Calculated properties

We ran r²SCAN+rVV10 on ZrSeS (space group #164) and found that its calculated bandgap energy is 0.91 eV. Measurements on it find a band gap of 1.46 eV (single crystal, n-type, approximate).
We ran r2SCAN on CsMn(CN)3 (space group Fm-3m) and found that its density ρ is 3.30 g/cc, its ΔE vs. competing phases is 93 meV atom⁻¹ and its cohesive energy of the solid is 5.38 eV/atom.
We ran r2SCAN on NiAs-type nickel monotelluride and found that its mismatch between the occupied Ni d states and those of Cu is 0.75 eV.
When MgCdSe2 (space group #33) is calculated with r2SCAN, the formation energy per atom is -1.12 eV/atom.
When Rb3Mn2Cl7 (space group #139) is calculated with PBE, the formation energy per atom is -1.59 eV/atom.
We ran PBE on NdTaON2 (space group Pnma) and found that its density ρ is 9.36 g/cc and its ΔE vs. competing phases is 4 meV atom⁻¹.
We ran r²SCAN+U+rVV10 on iron trichloride (space group #167) and found that its formation energy per atom is -0.99 eV/atom. As measured, FeCl3 (R-3) has a formation enthalpy of -399.4 kJ/mol (298.15 K, quoted from published thermochemical data).
We ran r2SCAN on RhIrB (space group Pnma) and found that its volume per atom is 11.6 Å³ per atom.
We ran DD-r²SCANH with spin-orbit coupling on KLaSe2 (space group #166) and found that its smallest vertical gap relative to the band gap Eg, both from DD-r2SCANH is 0.43 eV.
When CaThF6 (space group #225) is calculated with PBE0, the volume per atom is 22.7 Å³ per atom.
When rhombohedral yttrium oxide fluoride is calculated with HSE06+D3, the calculated Eg^dir is 6.69 eV, the density ρ is 5.36 g/cc and the ΔE vs. competing phases is -29 meV atom⁻¹. As measured, YOF (R-3m) has a band gap of 7.2 eV (powder) and a density of 5.23 g/cm³ (rhombohedral, powder, X-ray density, X-ray diffraction).
We ran r²SCAN+rVV10 on Ba3P14 (space group C2) and found that its volume per atom is 25.9 Å³ per atom. Experiment gives Ba3P14 (P21/c) a volume of 24.94 Å³/atom (diffraction).